Simulation summary

We ran SevenNet-l3i5 (machine-learned potential) on a substitutional In impurity at the Mg site (In(Mg)) in ordered Mg0.5Zn0.5O (P3m1) (under -1.5% of biaxial strain in the (0001) plane, 1 in 9) and found that its substitutional energy is 3.3 eV.
We ran r²SCAN on the (110) surface of VCo2Sn (Fm-3m) (4.2 Å film) (remark: doubtful) and found that its workfunction is 4.5 eV.
We ran GGA-PBEsol on a (001) slab of Al2GaAs3 (Immm) (22.4 Å film) and found that its density of states N(E) averaged over approximately EF ± 0.2 eV is 0.459 states/eV per atom.
We ran GGA-PBEsol on ε-tantalum nitride (P-62m) (remark: doubtful) and found that its density of states N(E) averaged over approximately EF ± 0.2 eV is 0.095 states/eV per atom.
We ran WC on a film with its surfaces parallel to the (010) planes of titanium monosilicide (about 10 Å thick, with Hf for the outermost Ti) and found that its density of states N(E) averaged over approximately EF ± 0.2 eV is 0.572 states/eV per atom.
We ran DFT-LDA on a 2D slab of ordered Sb2Se0.5Te2.5 (C2/m) (2 layers) and found that its calculated electronic band gap is 0.3 eV.
When a (100) slab of NbTi2Zr2N5 (C2/m) (18.2 Å film) is calculated with GGA-PBE, the density of states N(E) averaged over approximately EF ± 0.2 eV is 0.415 states/eV per atom.
When ordered PdSeTe0.5S0.5 (P21) is calculated with GGA-PBE (remark: doubtful: it relaxed to a cell whose proportions differ from the given one's by over 8%), the volume is 26 Å^3/atom.
We ran GGA-PBE on a (010) slab of Si2CGe (Cm) (5.2 Å film) and found that its density of states N(E) averaged over approximately EF ± 0.2 eV is 0.414 states/eV per atom.
In the lab, YLiO2 (P21/c) shows a volume of 12.87 Å³/atom (diffraction). When monoclinic YLiO2 is calculated with SevenNet-0 (machine-learned potential), the volume is 13 Å^3/atom.
When a (001) slab of NiLaBN (P4/nmm) (22.4 Å film) is calculated with GGA-PBE, the workfunction is 2.2 eV.
When a (110) slab of Bi2Ca (Cmcm) (9.1 Å film) is calculated with GGA-PBE (remark: doubtful: it includes the strain energy of another functional's geometry), the γ_surf is 0.5 J/m^2.
We ran GGA-PBE on a (11-20) slab of lutetium fluoride (P-3m1) (5.8 Å film) and found that its γ_surf is 0.4 J/m^2.
When a (10-10) slab of InAl5N6 (P31m) (4.8 Å film) is calculated with r²SCAN, the ionization energy is 5.8 eV.
In the lab, HfSiO4 (I41/amd) shows a formation enthalpy of -2050 kJ/mol (powder, 298 K, drop solution calorimetry). We ran r²SCAN on HfSiO4 (Fmmm) and found that its formation energy from the elements is -3.2 eV per atom.
When ZrSe2 (P-3m1) is measured, the ionisation energy is 6.12 eV (single crystal, (001) face, photoemission). We ran PBE+D3(BJ) on a 2D slab of zirconium diselenide (P63/mmc) (2 layers) and found that its ionization energy is 6.0 eV.